Simulation summary

According to r²SCAN+U+rVV10, monoclinic MoLi3Br8 in P2 has a volume of 25.6 Å³/atom.

According to r²SCAN, rhombohedral Fe9HfY2 in R-3m has a volume of 15.1 Å³/atom.

According to r²SCAN+rVV10, tetragonal Ag2Cs3Br2Cl3 in I4/mmm has a volume of 36.0 Å³/atom.

At the r²SCAN+U level, rhombohedral CeLi2KBr6 in R3 shows a volume of 30.5 Å³/atom.

According to r²SCAN, tetragonal Ir4HfSc3 in I4/mmm has a volume of 16.9 Å³/atom.

According to r²SCAN+rVV10, orthorhombic AmCePo6 in Amm2 has a volume of 34.3 Å³/atom.

At the r²SCAN level, tetragonal Zn2Mg6Sr in P4/mmm shows a volume of 23.4 Å³/atom.

According to r²SCAN, cubic ZnCuZrMg in F-43m has a volume of 16.7 Å³/atom.

At the r²SCAN+U level, TlCrMo2O8 in Pnma shows a volume of 15.5 Å³/atom.

At the r²SCAN level, monoclinic Pt3CaSi2 in C2/m shows a volume of 17.4 Å³/atom.

According to r²SCAN+rVV10, Sr4LaY3Te8 in R-3m has a volume of 33.0 Å³/atom.

According to r²SCAN, tetragonal Ag2Ba2SeSF2 in P4mm has a volume of 21.8 Å³/atom.

At the r²SCAN+rVV10 level, trigonal Cm2GeBr2 in P-3m1 shows a volume of 30.3 Å³/atom.

At the r²SCAN level, monoclinic NpAg2O4 in C2/m shows a volume of 14.8 Å³/atom.

At the r²SCAN level, cubic Pb2NaIO6 in Fm-3m shows a volume of 13.6 Å³/atom.

At the r²SCAN level, orthorhombic CuCaF4 in Pnc2 shows a volume of 12.5 Å³/atom. In experiments on CuCaF4 (I4/mcm), the volume is 12.43 Å³/atom (diffraction).